Calculated properties

PBE+D3(BJ) run on hafnium platinum selenide (HfPtSe4) in P2/m finished: mean atomic volume = 22.4 Å³ per atom
DFT (PBE) run on TiTaCo6 in P4/mmm, +4.5% biaxial strain in the (100) plane finished: mean atomic volume = 12.3 Å³ per atom
DFT (PBE) run on nickel mercury oxide (Ni3HgO4) in Pm-3n finished: mean atomic volume = 10.6 Å³ per atom
SevenNet-0 (machine-learned potential) run on cobalt palladium nickel germanide (Co2Pd3Ni3Ge8) in Pm finished: mean atomic volume = 14.6 Å³ per atom
PET-MAD-S 1.6 (machine-learned potential) run on BaSrTiSnO6 in F-43m finished: mean atomic volume = 13.1 Å³ per atom
r2SCAN meta-GGA run on Ta-Ru compound TaRu3 in Pm-3m finished: mean atomic volume = 14.6 Å³ per atom
SevenNet-l3i5 (machine-learned potential) run on Cu-Co-Ni compound CuCoNi2 in F-43m finished: mean atomic volume = 11.0 Å³ per atom
DFT-LDA run on Cd4SSeTe2 in C2/m finished: mean atomic volume = 23.3 Å³ per atom
PET-OMAD-S (machine-learned potential) run on indium gallium aluminum arsenide (In2Ga3AlAs6) in P1, (001) biaxial strain, ε = +2.4% finished: mean atomic volume = 25.4 Å³ per atom
revPBE run on Rb-Bi-Pb compound Rb2BiPb3 in R-3m finished: mean atomic volume = 40.3 Å³ per atom
rVV10 run on ordered WSe0.5Te1.5 in P3m1 finished: mean atomic volume = 25.2 Å³ per atom
PET-OMat-S (machine-learned potential) run on SrMg2Bi2 in P-3m1 finished: mean atomic volume = 32.9 Å³ per atom
PET-MAD-S 1.6 (machine-learned potential) run on TcN in Fm-3m finished: mean atomic volume = 9.8 Å³ per atom
LAK run on Fe2CaPAs in I4mm, -3% uniaxial deformation along [100] finished: mean atomic volume = 15.4 Å³ per atom
DFT (PBE) run on ordered InP0.125As0.875 in R3, +0.75% uniaxial deformation along [1-100] finished: mean atomic volume = 26.7 Å³ per atom
PET-OMat-S (machine-learned potential) run on sodium iron niobium oxide (NaFeNb2O6) in P4/mmm, under 5 GPa pressure finished: mean atomic volume = 12.6 Å³ per atom
DFT (PBEsol) run on indium gallium aluminum oxide (In2GaAlO6) in R3, (0001) biaxial strain, ε = +2% finished: mean atomic volume = 11.1 Å³ per atom
PET-OMat-S (machine-learned potential) run on Nb2TaAsO10 in Pm, under 2.5 GPa pressure finished: mean atomic volume = 14.6 Å³ per atom
PET-OMat-S (machine-learned potential) run on ordered Sn0.125Ge0.875 in Cm finished: mean atomic volume = 25.5 Å³ per atom
DFT (PBE) run on gallium aluminum arsenide (Ga2AlAs3) in Imm2, (001) biaxial strain, ε = -0.75% finished: mean atomic volume = 23.7 Å³ per atom
DFT (PBE) run on KTaO3 (potassium metatantalate) in R-3 finished: mean atomic volume = 15.8 Å³ per atom [expt.: KTaO3 (Pm-3m): volume 12.69 Å³/atom (298 K, diffraction)]
vdW-DF2 run on Pb3S2Se in P3m1, at 4 GPa finished: mean atomic volume = 34.7 Å³ per atom
PET-OMat-S (machine-learned potential) run on Hf2PbSiO8 in Imm2 finished: mean atomic volume = 11.9 Å³ per atom
DFT (PBE) run on MgCo2O4 in Fd-3m finished: mean atomic volume = 9.7 Å³ per atom
DFT (PBEsol) run on wurtzite cadmium(II) selenide in P6_3mc, (0001) biaxial strain, ε = -0.75% finished: mean atomic volume = 27.8 Å³ per atom [expt.: unstrained CdSe (P63mc): volume 28.05 Å³/atom (diffraction)]
DFT (PBE) run on H2HfWO6 in R-3 finished: mean atomic volume = 9.2 Å³ per atom
DFT (PBE) run on CoSbO4 in I-4m2, (100) biaxial strain, ε = +1.6% finished: mean atomic volume = 12.3 Å³ per atom
r2SCAN+D3(BJ) run on AsTe in P63/mmc, started as NiAs type finished: mean atomic volume = 25.3 Å³ per atom
optB88-vdW run on calcium zinc bismuth fluoride (CaZnBiF) in P4/nmm finished: mean atomic volume = 21.0 Å³ per atom
MACE-MPA-0 (machine-learned potential) run on Nb2TaCN2 in Imm2, (001) biaxial strain, ε = +1.5% finished: mean atomic volume = 11.4 Å³ per atom
MACE-MPA-0 (machine-learned potential) run on potassium scandium tin oxide (KScSn2O6) in Pmm2 finished: mean atomic volume = 14.0 Å³ per atom
MACE-MPA-0 (machine-learned potential) run on ordered Sn0.5Si0.5C in P3m1 finished: mean atomic volume = 13.6 Å³ per atom